formula, space group, system, method, remark, result, experimental value
LaGaO3, Pm-3m, -, BLYP, -, calculated band gap 3.07 eV, "LaGaO3 (orthorhombic perovskite, Pnma): band gap = 4.4 eV"
ordered Ga₀.₅Al₀.₅P, P3m1, -, GGA-PBEsol, -, static dielectric constant 11.5, -
intermetallic MnGa₂Al₆, P6̄2c, -, HSE, doubtful: it includes the strain energy of another functional's geometry, formation energy 0.20 eV per atom, -
ordered Cd₀.₁₂₅Hg₀.₃₇₅Mg₀.₅S₀.₂₅Se₀.₇₅, Cm, -1% [010] uniaxial strain, HSE, -, "calculated smallest direct gap 1.195 eV; energy relative to the unstrained cell 0.417 meV/atom; uniaxial stress, positive in tension -0.483 GPa", -
zirconium rhodium arsenide ZrRhAs, P4/nmm, -, PET-OMat-S (machine-learned potential), -, volume 20.3 Å³ per atom, -
lanthanum ruthenium manganese silicide LaRuMnSi₂, I4̄m2, -, PET-OMat-S (machine-learned potential), -, volume 17.6 Å³ per atom, -
intermetallic TaAg₃, Fm3̄m, -, mBEEF, -, volume 16.8 Å³ per atom, -
C₁₈H₈B₂N₄O₄, P1̄, under an applied pressure of 2 GPa, optB86b-vdW, -, calculated smallest direct gap 0.807 eV, -
B2 AlIr, Pm3̄m, +0.75% biaxial strain parallel to (111), r2SCAN+rVV10, -, volume 13.5 Å³ per atom, -
FeAu5, Cmmm, -, r²SCAN, not the ground state, density of states within about 0.2 eV of the Fermi level 0.462 states/eV per atom; spin polarisation near the Fermi level -43.95 %; largest spin moment on one atom 3.324 μB, -
nickel titanium germanide NiTi₂Ge₂, C2/m, -, r²SCAN, -, formation energy -0.64 eV per atom, -
indium gallium aluminum nitride InGa₃Al₂N₆, R3, -, GGA-PBEsol, -, hole mass (harmonic mean over directions) 0.532 m_e; shear modulus (Hill average) 99.08 GPa; Young's modulus (Hill average) 251.6 GPa; elastic constant C11 329.2 GPa; elastic constant C12 125.9 GPa, -
intermetallic VCu₃, Pm3̄m, -, PET-OMat-S (machine-learned potential), -, formation energy 0.26 eV per atom, -
CuCaAsF, P4/nmm, "uniaxial strain ∥ [100]: +1%, transverse dimensions constant", HSE, -, calculated band gap 0.00 eV, -
Ag₂ScAsS₄, P2/m, -, HSE, -, calculated band gap 0.84 eV, -
Ga4Fe4C, I4/mmm, -, GGA-PBEsol, -, calculated band gap 0.00 eV, -
strontium magnesium tin oxide SrMgSn₂O₆, R3, cell parameters taken from MgCdSn₂O₆, HSE, -, mean electron effective mass 0.33 electron masses, -
strontium copper oxide SrCu₂O₄, I4₁/a, -, HSE, -, calculated smallest direct gap 2.251 eV, -
manganese germanide MnGe₂, C2/m, -, r²SCAN, doubtful, volume 14.5 Å³ per atom, -
ordered In₀.₇₅Ga₀.₂₅As, Amm2, +4.5% biaxial strain parallel to (001), r2SCAN50, -, "energy relative to the unstrained cell 45.83 meV/atom; mean in-plane stress, positive in tension 5.436 GPa", -
C₁₇H₂₂B₁₀, P1̄, under an applied pressure of 0.5 GPa, PET-OMAD-S+D3(BJ) (machine-learned potential), -, volume 8.4 Å³ per atom, "C17H22B10 (P-1) at ambient pressure: volume = 9.63 Å³/atom (293 K, diffraction)"
CO2, Pa-3, at 2 GPa, r2SCAN+D4, -, mean electron effective mass 0.73 electron masses, -
titanium sulfide TiS₂, -, freestanding sheet, GGA-PBEsol, without LO-TO splitting, highest zone-center phonon frequency 386 cm⁻¹, -
Sr2RuCuZn6, C2/m, -, GGA-PBEsol, -, lowest optical phonon at the zone centre (negative if imaginary) 49.75 cm⁻¹, -